Calculated properties

vdW-DF3-opt1 gives SrSn<sub>2</sub>Bi (space group P4/mmm) (remark: without LO-TO splitting) a highest-frequency Γ mode without LO–TO splitting of 139 1/cm. rVV10 predicts that 1T-PdS<sub>2</sub> (space group P-3m1) has an average volume per atom of 18.3 A^3/atom. In experiments on PdS2 (Pbca), the volume is 18.99 Å³/atom (diffraction). PBEsol gives SrAuSb (space group F-43m) a frequency of the highest optical mode at Γ in the computed cell of 154.4 1/cm. N12 predicts that Sn<sub>2</sub>Ge<sub>9</sub>Pb (space group P3m1) has a formation energy from the elements of 0.11 eV per atom. r2SCAN gives Ca<sub>2</sub>BiSbO<sub>6</sub> (space group C2/m) (remark: doubtful) a m<sub>h</sub>* (harmonic average over directions) of 1.283 m0. r²SCAN+rVV10 predicts that AlBN<sub>2</sub> (space group Cm) ((100) biaxial strain, ε = +0.5%) has an E(ε) − E(0) of 0.738 meV per atom and an average in-plane stress (tensile positive) of 2.939 GPa. PBEsol predicts that Pt2Rh (space group P-3m1) has an average volume per atom of 14.5 A^3/atom. PBEsol gives LaRhPoO<sub>6</sub> (space group P312) (remark: without LO-TO splitting) a highest-frequency Γ mode without LO–TO splitting of 637 1/cm. PBEsol gives TiRhAs (space group P-62m) a second-order elastic constant C<sub>33</sub> of 273.2 GPa, a second-order elastic constant C<sub>44</sub> of 86.78 GPa, a ν (Hill average) of 0.322, an isotropic aggregate V<sub>P</sub> of 5.994 km s⁻¹, a polycrystalline shear wave velocity of 3.074 km s⁻¹ and an elastic Debye temperature θ<sub>D</sub> of 418.2 K. r2SCAN gives InGaB<sub>2</sub>N<sub>4</sub> (space group I-42m) (+0.8% uniaxial strain parallel to [001]) an average volume per atom of 9.3 A^3/atom. PET-OMAD-S (machine-learned potential) gives In<sub>3</sub>GaAl<sub>2</sub>Sb<sub>6</sub> (space group Pmm2) an elastic Debye temperature θ<sub>D</sub> of 221.9 K. r2SCAN predicts that Mg<sub>3</sub>CdSe<sub>4</sub> (space group Cm) has a polycrystalline shear wave velocity of 2.082 km s⁻¹ and an elastic Debye temperature θ<sub>D</sub> of 232.7 K. PBEsol+DMFT predicts that CrB-type VB (-2.4% uniaxial strain parallel to [010]) has a computed bandgap of 0.00 eV. In the lab, unstrained VB (Cmcm) shows a band gap of 0 eV (metallic, no gap). r²SCAN+SOC predicts that LuSiS (space group P4/nmm) has a N(E) within ~0.4 eV of E<sub>F</sub> of 0.233 states/eV per atom. PBEsol gives GaAlSe<sub>3</sub> (space group Cc) a K<sub>0</sub> of 32 GPa. DD-PBE0 gives LuSeF (space group P-6m2) a computed bandgap of 2.67 eV. LDA predicts that CrB-type HfNi has a N(E) within ~0.2 eV of E<sub>F</sub> of 0.621 states/eV per atom and a Fermi-surface average of v<sub>F</sub> of 3.332 10⁵ m/s. TM predicts that TiAl2 (space group P6/mmm) has a N(E) within ~0.2 eV of E<sub>F</sub> of 0.961 states/eV per atom and a Fermi-surface average of v<sub>F</sub> of 2.644 10⁵ m/s. BEEF-vdW predicts that MgSnTe<sub>2</sub> (space group P3m1) has a formation energy from the elements of -0.55 eV per atom. MACE-MPA-0 (machine-learned potential) gives Ga<sub>3</sub>BN<sub>3</sub>As (space group P3m1) a lowest q = 0 optical phonon frequency ν<sub>opt</sub> (minus sign if imaginary) of 48.28 1/cm. HSE06 gives K2CaH3F (space group Immm) (+0.5% biaxial strain in the (001) plane) a cell length a of 4.429 Å, a cell parameter along the b axis of 4.446 Å, a length of lattice vector c of 14.04 Å, a density ρ of 1.685 g/cm3, a mean nearest-neighbor separation of 2.365 Å and a shortest H nearest-neighbour distance of 2.215 Å. PBEsol predicts that BaSrCu2P2 (space group P-3m1) has a N(E) within ~0.2 eV of E<sub>F</sub> of 0.216 states/eV per atom, a shear modulus (VRH average) of 44.21 GPa, an aggregate Young's modulus Y (VRH) of 109.8 GPa, a second-order elastic constant C<sub>11</sub> of 142.8 GPa, a second-order elastic constant C<sub>12</sub> of 34.92 GPa and a second-order elastic constant C<sub>13</sub> of 45.66 GPa. r2SCAN gives NiCu3Ag2 (space group P-3m1) (+2% uniaxial strain along [0001], other dimensions held) a lowest q = 0 optical phonon frequency ν<sub>opt</sub> (minus sign if imaginary) of 43.47 1/cm. PET-OMAD-S (machine-learned potential) gives InS (space group Pnnm) an average volume per atom of 23.1 A^3/atom. In experiments on InS (Pnnm), the volume is 23.29 Å³/atom (diffraction). PBEsol gives YCuIn (space group P6<sub>3</sub>/mmc) an average volume per atom of 20.8 A^3/atom. EAM (force field) predicts that ZrTaWMo (space group Pm) has an average volume per atom of 17.7 A^3/atom. PBEsol predicts that AuCu<sub>4</sub> (space group I4/mmm) has a N(E) within ~0.2 eV of E<sub>F</sub> of 0.308 states/eV per atom. r²SCAN+D3(BJ)-ATM predicts that SrCuGe (space group P6<sub>3</sub>/mmc) ((11-20) biaxial strain, ε = +1.6%) has an average volume per atom of 23.5 A^3/atom. r2SCAN gives BeZnTe<sub>2</sub> (space group P-4m2) (+1.5% uniaxial strain parallel to [001]) a computed bandgap of 1.98 eV. HISS predicts that B2NP (space group R3m) (+1.5% biaxial strain in the (0001) plane, other dimensions held) has a computed bandgap of 1.68 eV. r2SCAN gives Sc<sub>2</sub>AsSe (space group P4/mmm) (remark: without LO-TO splitting) a highest-frequency Γ mode without LO–TO splitting of 250 1/cm. r²SCAN+D3(BJ)-ATM gives CsTlO2 (space group R-3m) (-1.5% biaxial strain in the (0001) plane) a static ε<sub>r</sub> of 15.2.